DFT results

| formula | space group | system | expt. | method | remark | result |
|---|---|---|---|---|---|---|
| CaZnSn | F-43m | (110) surface, 9.3 Å film | - | DFT-r2SCAN | - | EA 3.55 eV |
| Na2PtS2 (010) | Immm | 9.9 Å thick film | - | HISS+SOC | - | calculated direct gap E_g,dir 1.907 eV |
| AsP | P3m1 | nanosheet, 4-layer stack | bulk AsP (alloy, Cmce): band gap = 0.23 eV (FTIR absorption) | v2-sregTM | doubtful: the smearing may have much effect on the result | calculated bandgap energy 0.16 eV |
| LaO6Sr2Ta | C2/m | - | - | DFT-r2SCAN | - | formation energy -3.40 eV per atom |
| ScRh4Ga3 | R-3m | - | - | optB88-vdW | - | density of states within about 0.2 eV of the Fermi energy 0.307 states/eV per atom |
| MnMoV2 | Pmma | - | - | DFT-PBEsol | - | compression modulus 249 GPa |
| MgCdSn4O6 | Cm | neutral Sn vacancy (site 4 of 4), 36-atom cell, from the pure elements | - | HSE06+D3(BJ) | doubtful: it includes the strain energy of another functional's geometry | formation enthalpy 2.34 eV |
| CrRbSe4Sn | Pm | neutral selenium vacancy defect (Vac_Se) (site 1 of 4), 28-atom supercell, referenced to the pure elements | - | DFT-HSE06 | doubtful: it includes the strain energy of another functional's geometry | formation enthalpy 1.76 eV |
| Rh4InSn6 | I-42m | - | - | MS1 | doubtful: it includes the strain energy of another functional's geometry | formation energy -0.45 eV per atom |
| MgNi2AsO6 | R3 | neutral Mg interstitial, 40-atom cell, from the pure elements | - | DFT (LDA) | doubtful: it includes the strain energy of another functional's geometry | formation enthalpy -2.56 eV |
| YZr3 (10-11) | P63/mmc | 7.7 Å thick film | - | SevenNet-l3i5 (machine-learned potential) | - | E_surf 0.87 J/m^2 |
| IrF4 | Fdd2 | (100) surface, 11.7 Å film | - | HISS | - | calculated bandgap energy 1.04 eV |
| CoFePd4 | P4/mmm | - | - | PBEsol+DMFT | - | largest screened d-shell local moment in the paramagnetic phase 2.938 μB; largest instantaneous d-shell magnetic moment 3.065 μB |
| IrKS2 (11-20) | P-3m1 | 14.7 Å thick film | - | HSE12+SOC | - | EA 2.18 eV |
| Ge2Ni2Tb | I4/mmm | - | - | DFT-PBEsol | - | mean atomic volume 15.6 Å3/atom |
| GeO8TiZr2 (010) | Cmmm | 10.0 Å thick film | - | DFT-PBEsol | - | EA 5.93 eV |
| BaSrSn2Se4 | P2/m | Bi substituting for Sn (site 1 of 2), 1 in 8 | - | PET-OMat-S (machine-learned potential) | - | ΔE_sub 0.76 eV |
| AsGaIn2P2 | Cm | - | - | DFT-r2SCAN | - | formation energy -0.40 eV per atom |
| FeSn | - | (10-11) film, about 8 Å thick, with In for the outermost Sn | - | DFT-HSE06 | - | magnetic moment 1.37 μB per atom |
| NTiZr2 (11-20) | P63/mmc | 7.9 Å thick film | - | r²SCAN+D3(BJ) | - | E_vac − E_F 3.06 eV |
| AsPSnZn | I212121 | - | - | PBEsol+D3(BJ) | - | calculated largest energy gap near the Fermi level 0.276 eV; calculated electronic gap between occupied and empty levels 0.276 eV |
| AuCu3 | P63/mmc | neutral gold vacancy defect (Vac_Au), cell size N_atoms = 24 | - | r²SCAN-L | - | density of states within about 0.4 eV of the Fermi energy 0.325 states/eV per atom |
| Mg7NiO8 | P4/mmm | indium-for-magnesium substitution (In_Mg) (site 3 of 4), 1 in every 28 substituted | - | DFT-HSE06 | doubtful: it includes the strain energy of another functional's geometry | ΔE_sub 5.51 eV |
| CSi10Sn | Pm | phosphorus-for-silicon substitution (P_Si) (site 10 of 10), 1 in every 40 substituted | - | DFT (LDA) | doubtful: it includes the strain energy of another functional's geometry | ΔE_sub -0.31 eV |
| Ge5Sc10Ta | Amm2 | pair in the middle configuration | - | DFT-r2SCAN | - | density of states within about 0.4 eV of the Fermi energy 0.739 states/eV per atom |
| AuIn2SbSn2 | R-3m | - | - | DFT-r2SCAN | - | density of states within about 0.2 eV of the Fermi energy 0.383 states/eV per atom |
| TiWSi | Pnma | (100) surface, 10.0 Å film | - | DFT-HSE06 | doubtful: it includes the strain energy of another functional's geometry | E_surf 3.37 J/m^2 |
| Ti3S5Te | P3m1 | neutral O interstitial, 36-atom cell | - | HSE06+D3(BJ) | - | density of states within about 0.4 eV of the Fermi energy 0.229 states/eV per atom |
| Ag2AlAu5 (100) | Pbam | 14.0 Å thick film | - | EAM (force field) | - | E_surf 1.23 J/m^2 |
| Ga2OTi3 | P4132 | - | - | MACE-MPA-0 (machine-learned potential) | - | formation energy -1.20 eV per atom |
| FePd3 | P63/mmc | - | FePd3 (AuCu3 type, Pm-3m): ordered moment = 2.73 μB (for Fe, literature value, atomic order possibly incomplete) | rMS-RPBEl | - | density of states within about 0.4 eV of the Fermi energy 0.750 states/eV per atom; electron spin polarization in an energy window around E_F -36.72 %; largest single-site spin moment (m_max) 3.419 μB |
| BaCaLa (100) | P4/nmm | 7.8 Å thick film | - | DFT-PBEsol | - | E_vac − E_F 2.65 eV |